DFT results

orthorhombic ZrTi2H3 [Ama2, No. 40] | DFT-PBEsol | density of states within about 0.4 eV of the Fermi energy: 0.650 states/eV per atom
CuAlO2 [Pna21], (100) surface, 13.0 Å film | DFT-PBEsol | CBM depth below vacuum: 4.15 eV
Mg3H2Cl4 [I4/mmm] | DFT-PBEsol | min. optical phonon freq. at Γ (imag. as negative): 46.51 1/cm | direction-averaged optical dielectric constant: 2.784 | isotropically averaged refractive index n(λ → ∞): 1.669 | optical birefringence (extraordinary minus ordinary): -0.060
monoclinic As2Te3 (diarsenic tritelluride) [C2/m, No. 12], two-dimensional (2D) nanosheet, 3 layers | PBE+D3(BJ) | mean nearest-neighbour (NN) spacing: 2.743 Å | thickness excluding van der Waals radii: 20.25 Å | avg. interlayer spacing: 7.024 Å
ScSb3Se2Te4, Se_Sb^× (site 1 of 3) in a sheet, 20-atom cell, from the pure elements | DFT-PBE | formation energy E_f: 0.90 eV
GeSi2N4 [Cc], C substituting for N (site 2 of 4), 6.25% C | DFT-PBEsol | calculated widest DOS gap near the Fermi level E_F: 1.746 eV | calculated HOMO-LUMO energy gap ΔE_HL: 0.735 eV
monoclinic ZnGeN2 (zinc germanium dinitride) [P2_1/c, No. 14], (010) surface plane, 12.7 Å film | DFT (LDA) | E_vac − E_VBM: 6.18 eV
SiO2 [P6222] | DFT (r2SCAN) | mean atomic volume: 13.7 Å3/atom; vs experiment: volume 13.23 Å³/atom (diffraction)